How well do first-principles methods describe LaPd2Ge2 (I4/mmm)?

Electron-phonon coupling: calculated: r²SCAN 0.67 | experiment: 0.45 (polycrystal, by McMillan's formula, McMillan formula from Tc and calorimetric Debye temperature); 0.39 (polycrystal, by McMillan's formula, McMillan formula from Tc and calorimetric Debye temperature)
Lattice constant c: calculated: GGA-PBE 10.2 Å; GGA-PBEsol 10.08 Å; r²SCAN 10.12 Å | experiment: 10.063 Å (CeAl2Ga2 type)
Band gap: calculated: LDA 0.00 eV; r²SCAN+rVV10 0.00 eV; TPSS 0.00 eV; SCAN 0.00 eV; LDA (VWN) 0.00 eV; GGA-PBEsol 0.00 eV; revTPSS 0.00 eV; r²SCAN+SOC 0.00 eV; GGA-PBE 0.00 eV; optB88-vdW 0.00 eV; MS2 0.00 eV; WC 0.00 eV; LAK 0.00 eV; r²SCAN 0.00 eV | experiment: 0 eV (a metal, no gap)